Within HISS, Cu1 Ni1 Ru1 Ta1 in Pmmm, No. 47 ((001)-plane biaxial strain: -2.4%) (remark: without LO-TO splitting) is found to have a highest Γ-point phonon frequency of 272 cm⁻¹. Si3C in Imm2 (-1.5% biaxial strain in the (001) plane) was studied in r2SCAN, where its unit-cell edge length a equals 3.363 Å, its length of lattice vector b equals 11.34 Å, its length of lattice vector c equals 6.132 Å, its D_calc equals 2.734 g/cm^3, its mean distance to the closest neighbouring atom equals 1.983 Å and its shortest Si–neighbor distance in the first coordination shell equals 1.985 Å. Within r2SCAN, Ba2 Mn1 Se6 Ti1 in P-3m1, No. 164 ((0001)-plane biaxial strain: +0.75%) (remark: not the ground state) is found to have a unit-cell edge length a of 7.103 Å, a length of lattice vector c of 6.029 Å, a D_calc of 5.365 g/cm^3, a mean distance to the closest neighbouring atom of 2.707 Å, a shortest Ti–neighbor distance in the first coordination shell of 2.554 Å and a d_max from Ti to its first coordination shell of 2.554 Å. Within PBEsol, Cd3 Te5 Zn2 in I-4m2, No. 119 (remark: without LO-TO splitting) is found to have a highest Γ-point phonon frequency of 184 cm⁻¹. Within r2SCAN, Ag1 Se1 Tl1 in P4/nmm, No. 129 is found to have a mean atomic volume of 26 A^3/atom. In the lab, Ag1 Se1 Tl1 (Pnma) shows a volume of 25.11 Å³/atom (diffraction). C in Fd-3m (-1% uniaxial strain along [110]) was studied in PBEsol (remark: without LO-TO splitting), where its highest Γ-point phonon frequency equals 1335 cm⁻¹. In experiments on unstrained C (diamond, Fd-3m), the highest zone-centre phonon is 1332 cm⁻¹ (single crystal, Raman). barium hexafluorozirconate in Fm-3m, No. 225 was studied in PET-MAD-S 1.6 (machine-learned potential), where its VRH shear modulus G equals 9.73 GPa, its modulus of elasticity (Hill average) equals 27.11 GPa, its C11 equals 101.3 GPa, its C12 equals 12.79 GPa, its C44 equals 0.78 GPa and its Voigt-Reuss-Hill Poisson ratio ν_VRH equals 0.393. Within PBEsol, Cu1 Mg1 P1 in F-43m, No. 216 (remark: doubtful) is found to have an electron effective mass of 0.10 m0. rutile vanadium dioxide was studied in PBEsol, where its average DOS within approximately ±0.4 eV of the Fermi level equals 0.546 states/eV per atom, its spin polarization near the Fermi level equals 68.38 %, its highest Gamma-point phonon wavenumber of the calculated cell equals 696.3 cm⁻¹ and its largest single-site spin moment (m_max) equals 0.860 Bohr magnetons. C2 Ta1 W1 in Pmm2, No. 25 was studied in HSE06, where its mean atomic volume equals 11 A^3/atom. Within r2SCAN+D3(BJ), Al1 Ca2 O6 Ta1 in Fm-3m, No. 225 is found to have a total (electronic + ionic) dielectric constant of 89. Experiment gives Ca(Al0.5Ta0.5)O3 (alloy, perovskite, P21/c) a static permittivity of 20 (ceramic, microwave frequency). Within r2SCAN, MgBe2Zn2Se5 in R3m is found to have a computed band gap of 2.6 eV.